Calculated properties

Within DFT (PBE), K3PS2Se2 [Fmm2] is found to have a volume of 30.7 Å³/atom. Hf3Ta3Al6C10 [P-3m1] was studied in PET-OMat-S (machine-learned potential), where its volume equals 11.6 Å³/atom. cubic titanium disulphide [Fd-3m] was studied in DFT (PBE), where its volume equals 19.7 Å³/atom. In experiments on TiS2 (C2/m), the volume is 39.12 Å³/atom (diffraction). Ba2LaIrO6 [Fm-3m] was studied in MACE-MPA-0 (machine-learned potential), where its volume equals 16.2 Å³/atom. Within SevenNet-0 (machine-learned potential), CoNiSi2 [Pmc2_1] is found to have a volume of 12.0 Å³/atom. ordered W0.5Mo0.5N [P3m1] (ε_biax = +1.5% in the (0001) plane) was studied in DFT-LDA, where its volume equals 10.0 Å³/atom. CoPt2NiSi4 [Pm] (ε_biax = -3% in the (010) plane) was studied in r2SCAN meta-GGA, where its volume equals 13.0 Å³/atom. Within EAM (force field), MoFe2Al [Fm-3m] is found to have a volume of 13.7 Å³/atom. ordered SnS0.75Se0.5Te0.75 [Pm] (-2.4% [010] uniaxial strain) was studied in PBE+D3(BJ), where its volume equals 26.3 Å³/atom. Within PBE+D3(BJ), bismuthinite (Bi2S3) [Pnma] (+1.2% biaxial strain in the (001) plane) is found to have a volume of 24.6 Å³/atom. Measurements on unstrained Bi2S3 (Pnma) find a volume of 25.11 Å³/atom (diffraction). Within PET-OMat-S (machine-learned potential), V2Ni [Fm-3m] (under 3 GPa pressure) is found to have a volume of 14.2 Å³/atom. Within MACE-MPA-0 (machine-learned potential), PbSi3C4 [P3m1] (-0.75% [11-20] uniaxial strain) is found to have a volume of 12.4 Å³/atom.